First-principles data

compound & space group & case & observed & functional & remark & result \\
\hline
CaV3O5 & Cmcm & start: HSE06 & - & spin-polarised G₀W₀@HSE06 (with PBEsol+U's spin-orbit coupling added) & - & Eg (HSE06+G0W0+SOC) 1.07 eV; exchange splitting of the conduction band minimum from G0W0 on top of HSE06 including spin-orbit coupling 0.00 eV; offset of the lowest unoccupied d level above the conduction band edge from HSE06-based G₀W₀ including spin-orbit coupling 0.00 eV \\
tetragonal Zn2TiO4(0 0 1) slab & - & - & - & r2SCAN & may be polar & surface energy per unit area 1.63 J/m^2 \\
Pb3(BO3)2 & C2/m & - & - & r2SCAN with independent particles and HSE06's gap, where absorption reaches 1 per μm & by direct transitions alone, 0.15 eV above the indirect gap & photon energy at which the absorption coefficient reaches 1 μm⁻¹ 4.15 eV \\
A15 V3Sb & - & - & volume = 15.07 Å³/atom (diffraction) & r2SCAN & - & atomic volume 14.8 A^3/atom \\
Ag1 Al1 Be2 Te4 & #121 & - & - & HSE06+D3 & - & formation enthalpy -0.37 eV per atom \\
Cu5 Sn1(1 1 -2) slab & #12 & - & - & r2SCAN & - & work function φ 4.71 eV \\
Ca1 Ge2 La1(0 0 1) slab & #38 & - & - & RPBE & - & OH adsorption energy (RPBE) -1.71 eV \\
WC-type VN & - & - & - & phonons alone in PBEsol, at 300 K & - & 300 K mean free path of conduction electrons 31.5 nm \\
BaSn3O4 & P-62c & - & - & HSE06 & - & calculated VBM–CBM gap 2.56 eV \\
Ga1 In2 Na1(0 0 1) slab & #123 & - & - & r2SCAN+rVV10 & - & surface energy per unit area 0.52 J/m^2 \\
half-Heusler TiPtGe & F-43m & temperature: 300 & - & PBEsol & - & κL along the c axis at 300 K from the phonon BTE with PBEsol 27.53 W m⁻¹ K⁻¹ \\
Mo7 Nb1(1 1 1) slab & #225 & - & - & r2SCAN & perhaps lowered by a distortion & surface energy per unit area 2.35 J/m^2 \\